Calculated properties

WMoO6 (space group P4cc), -2.4% biaxial strain in the (001) plane, other dimensions held by MACE-MPA-0 (machine-learned potential) (remark: without LO-TO splitting) -> top optical phonon 1019 cm-1
CsCl (space group Pm3̄m), -4.5% biaxial strain in the (110) plane, other dimensions held by AM05 (remark: without LO-TO splitting) -> top optical phonon 128 cm-1; vs lab value: CsCl (Pm-3m): highest zone-centre phonon 101 cm⁻¹ (film, far-infrared transmission)
SnGe₂N₄ (space group Imma), +1.5% biaxial strain in the (001) plane, other dimensions held by DFT-LDA (remark: doubtful: the gap is so narrow that the bands may be inverted) -> hole mass (harmonic mean over directions) 0.745 m_e
InGaCuO₄ (space group R3m), -1.5% uniaxial strain along [11-20] by PET-OMat-S (machine-learned potential) -> energy relative to the unstrained cell 0.853 meV/atom, uniaxial stress, positive in tension -1.520 GPa
Ti₂TaW₃ (space group P3m1), +0.8% biaxial strain in the (0001) plane by r2SCAN meta-GGA -> lattice constant a 4.545 Å, lattice constant c 5.544 Å, density 13.87 g/cm³, mean distance to the nearest neighbour 2.746 Å, shortest distance from Ta to its first shell of neighbours 2.749 Å, longest distance from Ta to its first shell of neighbours 3.279 Å
In₂O₃ (space group C2/c) by PBE0@PBE -> theoretical smallest direct gap 3.337 eV; vs lab value: In2O3 (cubic, Ia-3): band gap 2.8 eV (direct)
Pb₂FeMoO₆ (space group C2/m) by PBE+U -> lattice constant a 9.759 Å, lattice constant b 5.732 Å, lattice constant c 5.781 Å, β of the conventional cell 126.3 °
RbHg4As3 (space group P4/mmm), on the lattice of CsHg4As3 by PBE+D3(BJ) -> density of states within about 0.2 eV of the Fermi level 0.374 states/eV per atom